DFT results

Calculations on 3C-Ag ((110) biaxial strain, ε = -0.75%) with SCC-DFTB (tight binding) yield a density of states within about 0.2 eV of the Fermi level of 0.336 states/eV per atom, a mean Fermi velocity of 11.71 10⁵ m/s, an energy relative to the unstrained cell of 0.745 meV/atom and a mean in-plane stress, positive in tension of -0.872 GPa. With MACE-MPA-0 (machine-learned potential), we obtain for Au2CuIn (P4/mmm) (remark: without LO-TO splitting) a highest zone-center phonon frequency of 146 cm⁻¹. With DFT-r2SCAN, we obtain for WNi2 intermetallic (I4/mmm, no. 139) a formation energy of 0.03 eV per atom. Calculations on SnSe2 (R3m) (at 0.5 GPa) with rev-vdW-DF2 yield a volume of 24.7 Å³ per atom. Experimentally, SnSe2 (P-3m1) at ambient pressure has a volume of 25.64 Å³/atom (diffraction). Calculations on C24H12B2N4S4 (P-1) (at 0.5 GPa) with rVV10 yield a volume of 11.7 Å³ per atom. In the lab, C24H12B2N4S4 (P-1) at ambient pressure shows a volume of 12.65 Å³/atom (173 K, diffraction). Calculations on InRuNi2C (indium ruthenium nickel carbide) (P4/mmm, no. 123) with MACE-MPA-0 (machine-learned potential) yield an elastic constant C44 of 46.15 GPa, a Poisson's ratio (Hill average) of 0.339, a longitudinal speed of sound in a polycrystal of 5.269 km/s, a transverse speed of sound in a polycrystal of 2.599 km/s and an elastic Debye temperature of 375.4 K. With B3PW91, we obtain for CsVCl6 (cesium vanadium chloride) (F-43m, no. 216) a calculated band gap of 2.41 eV. Calculations on C8H6N2S6 (P2_1/c, no. 14) (P = 1 GPa) with r2SCAN+D3(BJ) yield a lattice constant a of 3.844 Å, a lattice constant b of 9.771 Å, a lattice constant c of 14.73 Å, a density of 1.945 g/cm³, a mean distance to the nearest neighbour of 1.351 Å and a shortest distance from C to its first shell of neighbours of 1.084 Å. In experiments on C8H6N2S6 (P21/c), a = 4.046, b = 9.986, c = 14.858 Å (single crystal, 150 K, single-crystal X-ray diffraction, on the paper's own axes). Calculations on ZnOsPd6 intermetallic (P4/mmm, no. 123) with MACE-MPA-0 (machine-learned potential) yield a bulk modulus of 175 GPa. With DFT-PBEsol, we obtain for In4NAs3 (P3m1, no. 156) a bulk modulus of 63 GPa. With r2SCAN+D3(BJ), we obtain for MgAl2GeO6 (P-3m1, no. 164) (same cell size and shape as MgAl2SnO6) a reflectance at 589 nm of 7.706 %, a refractive index at 589 nm of 1.764, an extinction coefficient at 589 nm of 0.071, a refractive index at 193 nm of 1.905 and an extinction coefficient at 193 nm of 0.246. Calculations on Nb4GaC2 (niobium gallium carbide) (R-3m, no. 166) (ε_[11-20] = +2%, uniaxial) with PET-MAD-S 1.6 (machine-learned potential) yield a volume of 14.5 Å³ per atom.